vdW-DF3-opt2 gives TaNi3 (space group P21/m) a net magnetic moment μ of 0.00 μ_B/atom.
rev-vdW-DF2 gives cubic Ce<sub>3</sub>Pd<sub>3</sub>Bi<sub>4</sub> (space group #220) a net magnetic moment μ of 0.00 μ_B/atom.
r2SCAN0 gives PbFeO(BO3) (space group Pnma) (remark: in its own antiferromagnetic order) a net magnetic moment μ of 0.00 μ_B/atom.
HSEsol predicts that RbOs2O6 (space group Fd-3m) has a net magnetic moment μ of 0.11 μ_B/atom.
vdW-DF2 predicts that A15 Nb<sub>3</sub>Pb has a net magnetic moment μ of 0.00 μ_B/atom.
BEEF-vdW predicts that rutile CrO2 (space group P42/mnm) has a net magnetic moment μ of 0.67 μ_B/atom. Experimentally, it has a saturation moment per atom of 0.677 μB (0 K).
revPBE predicts that Magnéli phase Ti<sub>4</sub>O<sub>7</sub> (remark: in its own antiferromagnetic order) has a net magnetic moment μ of 0.00 μ_B/atom.
PBEsol predicts that B2 CoAl (space group #221) has a net magnetic moment μ of 0.00 μ_B/atom.
LDA predicts that MnGeAs2 (space group I-42d) (remark: in its own antiferromagnetic order) has a net magnetic moment μ of 0.00 μ_B/atom.
revPBE gives pyrophanite (MnTiO<sub>3</sub>) (remark: in its own antiferromagnetic order) a net magnetic moment μ of 0.00 μ_B/atom.
vdW-DF2 predicts that C14 HfMn2 (space group P63/mmc) has a net magnetic moment μ of 0.42 μ_B/atom.
PBE gives tetragonal Zr<sub>2</sub>Ga (space group #140) a net magnetic moment μ of 0.00 μ_B/atom.
r2SCAN+D3 predicts that hexagonal Ti<sub>2</sub>Ga (space group #194) has a net magnetic moment μ of 0.24 μ_B/atom.
optB88-vdW predicts that Heusler Co<sub>2</sub>FeGe has a net magnetic moment μ of 1.39 μ_B/atom. In experiments on it, the saturation moment per atom is 1.498 μB (polycrystal, saturation magnetization).
optB86b-vdW predicts that face-centered cubic Sr has a net magnetic moment μ of 0.00 μ_B/atom.
r2SCAN+D3 gives monoclinic CaCuP<sub>2</sub>O<sub>7</sub> (space group #14) (remark: in its own antiferromagnetic order) a net magnetic moment μ of 0.00 μ_B/atom.